DFT results

## Ca3Ge5 (space group P-62m)
r2SCAN results
interband ε2 at 3 eV: 14
interband ε2 at 5 eV: 7.3

## Mn2Sb2O7 (space group Fd-3m)
r²SCAN+U results
Pugh ratio (K/G): 1.79
longitudinal sound velocity: 7.18 km s⁻¹
S-wave velocity VS: 4.07 km s⁻¹
Debye sound velocity vD: 4.52 km s⁻¹
T_Debye: 589 K
theoretical minimum κL: 1.6 W/(m K)

## Li2RuO3 (space group C2/c)
r2SCAN results
E_form: -1.72 eV per atom

## HfNbMnFe (space group F-43m)
r2SCAN results
DOS at the Fermi level: 0.34 per eV per atom

## Sc6Ir5Ag (space group Immm)
r2SCAN results
Sc 3d partial density of states at the Fermi level per eV per Sc atom: 0.31
Ir 5d partial density of states at the Fermi level per eV per Ir atom: 0.21
Ag 4d partial density of states at the Fermi level per eV per Ag atom: 0.11

## Mg7Rh (space group R-3m)
r2SCAN results
interband ε2 at 3 eV: 8.6
interband ε2 at 5 eV: 2.6

## Na5CuAs2 (space group P63/mmc)
r2SCAN results
average QTAIM atomic volume of Na: 11.2 Å^3
average QTAIM atomic volume of Cu: 28.6 Å^3
average QTAIM atomic volume of As: 52.9 Å^3

## Sr2MgPd2Al (space group Ibam)
r2SCAN results
plasma frequency: 4.04 eV
RMS Fermi velocity: 5.44 ×10⁵ m/s
product of electrical resistivity ρ and carrier mean free path λ: 17.9 ×10⁻¹⁶ Ω m²
plasma frequency along the direction where it is lowest: 2.45 eV
maximum Drude plasma frequency: 4.73 eV
product of bulk resistivity and mean free path (ρ0λ) along the optimal axis: 13.6 ×10⁻¹⁶ Ω m²

## BaYScO4 (space group Pnma)
r2SCAN results
energy separation between the two highest valence bands: 0.00 eV

## NaCaMnH6 (space group F-43m)
r2SCAN results
band gap pressure coefficient: 1.6 meV/GPa
calculated ∂Eg/∂(ln V): -0.07 eV
calculated direct band gap deformation potential ∂Eg,dir/∂ln V: -0.07 eV
d(log moment)/d(log volume): 0.12
K: 42.1 GPa

## Co2HfIn (space group Fm-3m)
r2SCAN results
reflectance at 450 nm: 48 %
reflectance at 550 nm: 44 %
reflectance at 633 nm: 45 %
reflectance at 650 nm: 45 %

## PdTiS2 (space group R-3m)
HSE06 results
calculated band gap: 0.00 eV

## Ti3Nb3Au (space group P-1)
r2SCAN results
calculated band gap: 0.00 eV

## Ra2EuTeO6 (space group Fm-3m)
r2SCAN results
interband ε2 at 3 eV: 1.1
interband ε2 at 5 eV: 0.98

## LaMgInSn (space group Pmmm)
r2SCAN results
electric field gradient Vzz at Sn: 20.2 ×10²¹ V/m²
ηQ(Sn): 0.53

## PbHgCdF6 (space group P-31c)
HSE06 results
calculated Eg^dir: 4.42 eV
calculated fundamental gap including spin–orbit effects: 3.77 eV
calculated SOC-corrected minimum direct gap: 4.34 eV

## Y2NiRhB2N2 (space group P-4m2)
r2SCAN results
E_form: -1.27 eV per atom

## C18H12Fe2O7S (space group P-1), 57Fe Mössbauer spectrum
r²SCAN+rVV10 results
average Mössbauer isomer shift with respect to α-iron: -0.10 mm/s

## Sc2SnSe (space group Pmmn)
r2SCAN results
average partial charge on scandium by Bader partitioning: 1.55 e
average partial charge on tin by Bader partitioning: -1.63 e
average partial charge on selenium by Bader partitioning: -1.48 e

## SiO2 (space group P212121)
HSE06 results
calculated Eg^dir: 7.50 eV
calculated fundamental gap including spin–orbit effects: 7.50 eV
experimental value: SiO2 (P42/mnm): optical gap = 8.75 eV (single crystal, 290 K, optical absorption threshold); SiO2 (α-quartz, P3121): band gap = 8.9 eV

## YSc3O6 (space group P21/m)
r2SCAN results
Pugh ratio (K/G): 1.99
longitudinal sound velocity: 8.12 km s⁻¹
S-wave velocity VS: 4.45 km s⁻¹
Debye sound velocity vD: 4.96 km s⁻¹
T_Debye: 654 K
theoretical minimum κL: 1.9 W/(m K)

## Zr2Pt9Bi (space group P4/mmm)
r2SCAN results
plasma frequency: 2.25 eV
RMS Fermi velocity: 3.26 ×10⁵ m/s
product of electrical resistivity ρ and carrier mean free path λ: 34.2 ×10⁻¹⁶ Ω m²
plasma frequency along the direction where it is lowest: 1.57 eV
maximum Drude plasma frequency: 2.52 eV
product of bulk resistivity and mean free path (ρ0λ) along the optimal axis: 27.0 ×10⁻¹⁶ Ω m²

## Hf2ZrGeO8 (space group I-42m)
r2SCAN results
average QTAIM atomic volume of Hf: 9.9 Å^3
average QTAIM atomic volume of Zr: 9.7 Å^3
average QTAIM atomic volume of Ge: 6.8 Å^3
average QTAIM atomic volume of O: 11.8 Å^3

## Zr3TiBi2 (space group Immm)
r2SCAN results
electron occupation of the 6p subshell per bismuth atom: 3.6
occupied Bi 6p band center relative to the Fermi level: -3.75 eV

## RbNa3Be4Cl12 (space group R32)
r²SCAN+rVV10 results
distance to the convex hull: 68 meV atom⁻¹
crystal binding energy relative to isolated atoms: 3.63 eV per atom
D_calc: 1.96 g/cm³

## TaV2B (space group Cmcm)
r2SCAN results
electronic density of states N(EF) with SO coupling: 0.68 per eV per atom
SOC-corrected cohesive energy: 6.23 eV per atom

## MgTaIrZn (space group F-43m)
r²SCAN + SOC results
spin-orbit-induced spin splitting in the valence band: 14 meV
spin-splitting coefficient αVB: 0.29 eV Å
spin-orbit-induced spin splitting in the conduction band: 0.00 meV
conduction band spin splitting parameter αc: 0.16 eV Å

## BaNi5InP2 (space group P4/mmm)
r2SCAN results
modulus of rigidity (G): 26.4 GPa
Young's modulus: 71.2 GPa
lateral contraction ratio ν: 0.35
D_calc: 7.08 g/cm³
K: 65.3 GPa
universal elastic anisotropy (AU): 15

## Sc5Co4Si10 (space group P4/mbm)
r2SCAN results
bulk modulus B: 139 GPa

## Cu2InAlSe2S2 (space group P1)
r2SCAN results
elastic stiffness C11: 96.4 GPa
elastic stiffness C12: 58.9 GPa
elastic stiffness C13: 61.7 GPa
elastic stiffness C22: 96.2 GPa
elastic stiffness C23: 61.5 GPa
elastic stiffness C33: 97.4 GPa

## Ca2InMoO6 (space group P21/c)
r²SCAN+U results
mean atomic spin moment of molybdenum including its induced spin density: 1 μ_B

## AuSbTe (space group P3m1), 121Sb Mössbauer spectrum
r²SCAN+rVV10 results
Sb Mössbauer isomer shift with respect to InSb: -3.25 mm/s
nuclear quadrupole coupling constant of antimony: -0.85 mm/s
electric field gradient Vzz at Sb: 1.94 ×10²¹ V/m²
ηQ(Sb): 0.00